DFT results

crystal  space group  functional  result  experiment
Na5BiTe4 (sodium bismuth telluride)  Immm, No. 71  r2SCAN shifted to the HSE06 gap + SOC  index of refraction along a at a wavelength of 589 nm 3.42; refractive index along the b axis at 589 nm 3.20; refractive index nc at 589 nm 3.47  -
RbNa2Tl3Cl6 (rubidium sodium thallium chloride)  C2/m, No. 12  r2SCAN+rVV10  Na quadrupolar coupling constant CQ (absolute value) 1.55 MHz; highest nuclear quadrupole resonance frequency of sodium 0.794 MHz  -
RbPH  P1, No. 1  r2SCAN+rVV10  mean atomic volume 27.7 Å^3/atom  -
FeIn2S4 (iron indium sulfide)  I-42m, No. 121  hybrid DFT (HSE06)  calculated smallest direct band-gap energy Eg,dir 2.20 eV  FeIn2S4 (alloy, Fd-3m): band gap 1.38 eV (300 K, optical transmission)